DFT results

[rVV10] SnGeBi4S8 (C2/m): length of lattice vector a = 25.29 Å, b-axis length = 4.071 Å, unit cell dimension c = 7.070 Å, ρ_calc = 5.883 g/cm^3, mean nearest-neighbour distance = 2.780 Å, conventional unit-cell parameter β = 95.44 degrees
[DFT-r2SCAN] zinc-blende boron phosphide (F-43m, cubic), point defect As_P, 1 out of 16: length of lattice vector a = 4.548 Å, mean dopant–neighbour distance over the 4 closest atoms = 2.044 Å, volume change per atom = 1.039 %
[DFT-PBE] ordered Sc0.25In0.25Al0.5N (R-3m, rhombohedral), point defect Si_Al, with 12.5% silicon: length of lattice vector a = 3.061 Å, unit cell dimension c = 30.39 Å, mean dopant–neighbour distance over the 6 closest atoms = 2.018 Å, volume change per atom = -0.707 %
[DFT-PBEsol] ordered In0.75Ga0.25P (Amm2, orthorhombic), point defect Sn_In (site 1 of 2), with 16.7% tin: length of lattice vector a = 4.084 Å, b-axis length = 8.255 Å, unit cell dimension c = 11.56 Å, mean dopant–neighbour distance over the 4 closest atoms = 2.560 Å, volume change per atom = 1.412 %
[DFT-r2SCAN] Cu2FN (P-4m2, tetragonal), point defect O_F, with 25% oxygen: length of lattice vector a = 2.882 Å, unit cell dimension c = 5.415 Å, mean dopant–neighbour distance over the 4 closest atoms = 2.024 Å, volume change per atom = -3.091 %
[DFT-r2SCAN] Cd2S3Zn (Imm2, orthorhombic): length of lattice vector a = 4.013 Å, b-axis length = 12.12 Å, unit cell dimension c = 5.744 Å
[DFT-PBE] CaCuP (P6_3/mmc, hexagonal): length of lattice vector a = 4.039 Å, unit cell dimension c = 7.937 Å [lab value: a = 4.06, c = 7.811 Å (powder XRD)]
[DFT-PBE] AlGaN3Y (Cc, monoclinic): length of lattice vector a = 10.27 Å, b-axis length = 5.856 Å, unit cell dimension c = 5.223 Å, ρ_calc = 4.814 g/cm^3, mean nearest-neighbour distance = 1.973 Å, conventional unit-cell parameter β = 90.03 degrees
[DFT-PBEsol] S8Ti5 (C2/m, monoclinic), point defect Cl_S (site 2 of 3), 1 out of 16: length of lattice vector a = 11.48 Å, b-axis length = 6.757 Å, unit cell dimension c = 8.121 Å, mean dopant–neighbour distance over the 4 closest atoms = 2.557 Å, volume change per atom = 0.631 %
[DFT-PBE] O6Si2Ti (C2, monoclinic): length of lattice vector a = 9.481 Å, b-axis length = 5.059 Å, unit cell dimension c = 5.773 Å, conventional unit-cell parameter β = 91.17 degrees
[DFT-r2SCAN] 3R-calcium disilicide: length of lattice vector a = 3.836 Å, unit cell dimension c = 15.85 Å, ρ_calc = 2.374 g/cm^3, mean nearest-neighbour distance = 2.640 Å, minimum atomic pair distance r_min = 2.413 Å [lab value: a = 3.825, c = 15.882 Å (3-layer polytype, powder X-ray diffraction); CaSi2 (C12, R-3m): density = 2.5 g/cm³]
[rVV10] β-lead monoxide (Pbcm, orthorhombic), point defect Sb_Pb, 1 out of 16: length of lattice vector a = 5.873 Å, b-axis length = 5.535 Å, unit cell dimension c = 4.851 Å, mean dopant–neighbour distance over the 4 closest atoms = 2.165 Å, volume change per atom = -1.462 %
[DFT-PBE] half-Heusler BiCePd: length of lattice vector a = 6.870 Å, ρ_calc = 9.332 g/cm^3, mean nearest-neighbour distance = 2.975 Å, minimum atomic pair distance r_min = 2.975 Å [lab value: a = 6.818 Å (powder, X-ray diffraction)]
[DFT-PBE] Li2S (Immm), Bi substituting for S, under +3.6% of biaxial strain in the (110) plane, 1 in 8: length of lattice vector a = 4.117 Å, b-axis length = 4.177 Å, unit cell dimension c = 5.907 Å, mean dopant–neighbour distance over the 8 closest atoms = 2.734 Å, volume change per atom = 3.015 %
[DFT-PBEsol] CN4Zr5 (R-3m, rhombohedral): length of lattice vector a = 3.237 Å, unit cell dimension c = 39.62 Å
[DFT-PBE] ordered Mg0.25Cd0.25Zn0.5O (Cm, monoclinic), point defect Fe_Zn (site 2 of 2), 1 out of 8: length of lattice vector a = 12.30 Å, b-axis length = 3.376 Å, unit cell dimension c = 5.871 Å, mean dopant–neighbour distance over the 4 closest atoms = 1.986 Å, volume change per atom = 0.248 %
[DFT-r2SCAN] rock-salt vanadium monocarbide (Fm-3m, cubic), point defect Mo_V, 1 out of 16: length of lattice vector a = 4.164 Å, mean dopant–neighbour distance over the 6 closest atoms = 2.122 Å, volume change per atom = 1.152 %
[DFT-PBEsol] BaHfO2 (R3m, rhombohedral): length of lattice vector a = 3.653 Å, unit cell dimension c = 20.39 Å, ρ_calc = 7.355 g/cm^3, mean nearest-neighbour distance = 2.146 Å, minimum atomic pair distance r_min = 1.954 Å
[DFT-PBEsol] ordered Ta0.5Nb0.5 (R-3m, rhombohedral): length of lattice vector a = 4.633 Å, unit cell dimension c = 5.660 Å, ρ_calc = 12.97 g/cm^3, mean nearest-neighbour distance = 2.830 Å, average bond length from Ta to its 8 closest atoms = 2.835 Å
[DFT (LDA)] NbO5Ta (Pmn2_1, orthorhombic): length of lattice vector a = 3.811 Å, b-axis length = 3.868 Å, unit cell dimension c = 12.90 Å
[DFT-PBE] C15 Ir2Sc, point defect Pt_Ir, with 25% platinum: length of lattice vector a = 7.428 Å, mean dopant–neighbour distance over the 6 closest atoms = 2.625 Å, volume change per atom = 0.979 %
[DFT-PBE] yttrium hafnate pyrochlore: length of lattice vector a = 10.50 Å
[DFT-PBEsol] ordered Mg0.5Cd0.5Se (P3m1, trigonal): length of lattice vector a = 4.266 Å, unit cell dimension c = 13.81 Å, ρ_calc = 4.497 g/cm^3, mean nearest-neighbour distance = 2.595 Å, minimum atomic pair distance r_min = 2.573 Å
[DFT (LDA)] CHfNNb (R3m, rhombohedral), point defect Mo_Hf, 1 out of 7: length of lattice vector a = 3.140 Å, unit cell dimension c = 15.43 Å, mean dopant–neighbour distance over the 6 closest atoms = 2.225 Å, volume change per atom = -0.891 %